Calculations on AuY₂Si₂(100) [No. 127] (10.2 Å film) with hybrid DFT (HSE06) yield a calculated band gap Eg of 0.0 eV.
Calculations on Co₆BSn₂(111) [No. 225] (12.9 Å film) with DFT (r2SCAN) yield a calculated band gap Eg of 0.0 eV.
Calculations on CrW₅(110) [No. 12] (8.9 Å film) with DFT (LDA) yield a calculated band gap Eg of 0.0 eV.
With HSE03, we obtain for a (11-20) thin film of SnTa₄C₂P (about 8 Å thick (on the ordered crystal's own axes), with Al for the outermost Sn) a calculated band gap Eg of 0.0 eV.
Calculations on AgPd₈Fe₂ [No. 12] with DFT-PBEsol yield a calculated band gap Eg of 0.0 eV.
Calculations on ordered SnSe₀.₆₂₅S₀.₃₇₅ [No. 1] with HLE16 yield a calculated band gap Eg of 1.4 eV.
Calculations on the (110) surface of half-Heusler VRuSb [F-43m] (12.7 Å film) with MVS (remark: doubtful: the gap is so narrow that the bands may be crossed or inverted) yield a calculated band gap Eg of 0.1 eV.
Calculations on MoRe₂Ti₅ [No. 25] with hybrid DFT (HSE06) yield a calculated band gap Eg of 0.0 eV.
Calculations on the (110) surface of Mg4HfAg5 [P4/mmm] (9.0 Å film) with HISS yield a calculated band gap Eg of 0.0 eV.
Calculations on the (100) surface of Zn2TaN3 [Cmc21] (14.6 Å film) with DFT (r2SCAN) yield a calculated band gap Eg of 2.6 eV. Experimentally, Zn2TaN3 (alloy, P63mc) has a band gap of 2.4 eV (film, UV-Vis absorption).
Calculations on CuSc₂Ge₂ [No. 12] with hybrid DFT (HSE06) yield a calculated band gap Eg of 0.0 eV.
Calculations on a freestanding sheet of FeYF₆ [No. 12] (1 layer) with hybrid DFT (HSE06) yield a calculated band gap Eg of 5.3 eV.
With r2SCAN+D3(BJ), we obtain for La₂AsBr₂ [No. 164] a calculated band gap Eg of 0.0 eV.
With DFT (r2SCAN), we obtain for the (001) surface of Fe2PdNi6 [C2/m] (14.3 Å film) a calculated band gap Eg of 0.0 eV.
Calculations on a freestanding sheet of RuI₃ [No. 148] (2 layers) with DFT (LDA) yield a calculated band gap Eg of 0.0 eV.
With HSE06+D3, we obtain for a freestanding sheet of Bi₅SbSe₂Te₇ [No. 8] (2 layers) a calculated band gap Eg of 0.9 eV.